Calculated properties

Sc2Se3 (R-3c) was studied in optB86b-vdW, where its atomic volume equals 24.0 A^3/atom.

Within r²SCAN, Be1 Pb1 Te3 Zn1 (#9) is found to have an atomic volume of 30.3 A^3/atom.

Within HSE, TiWNiAl (F-43m) is found to have an atomic volume of 14.1 A^3/atom.

Within PET-MAD-S 1.6 (machine-learned potential), Hg6 S1 Se1 Te4 (#156) is found to have an atomic volume of 33.0 A^3/atom.

Within GGA-PBEsol, Pb4GeSn3 (P-43m) is found to have an atomic volume of 36.4 A^3/atom.

Within r²SCAN, elpasolite K2LiScF6 (Fm-3m) is found to have an atomic volume of 13.3 A^3/atom.

Within MACE-MPA-0 (machine-learned potential), Al3 Co4 Fe1 (#123) is found to have an atomic volume of 11.6 A^3/atom.

Experimentally, La1 Ni2 Si1 (R-3m) has a volume of 17.63 Å³/atom (293 K, diffraction). La1 Ni2 Si1 (#166) was studied in vdW-DF2, where its atomic volume equals 18.8 A^3/atom.

As measured, PdCu (Pm-3m) has a volume of 13.34 Å³/atom (diffraction). beta-PdCu was studied in CHGNet 0.3.0 (machine-learned potential), where its atomic volume equals 13.7 A^3/atom.

Al1 Ta1 V1 (#74) was studied in r²SCAN, where its atomic volume equals 15.4 A^3/atom.

Within HISS, CuSc3N2S2 (P-4m2) is found to have an atomic volume of 16.8 A^3/atom.

In experiments on YVO4 (I41/amd), the volume is 13.28 Å³/atom (diffraction). wakefieldite (yttrium orthovanadate) was studied in GGA-PBEsol, where its atomic volume equals 13.1 A^3/atom.

ordered Si0.5Sn0.5 (#166) was studied in r²SCAN, where its atomic volume equals 27.1 A^3/atom.

Mn3 Pb1 (#63) was studied in SevenNet-0 (machine-learned potential), where its atomic volume equals 16.9 A^3/atom.

Within HSE, NbRuIrCu (Pmmm) is found to have an atomic volume of 14.0 A^3/atom.

Within LDA, Cs2 K3 Rb1 S2 Se3 Te1 (#1) is found to have an atomic volume of 34.7 A^3/atom.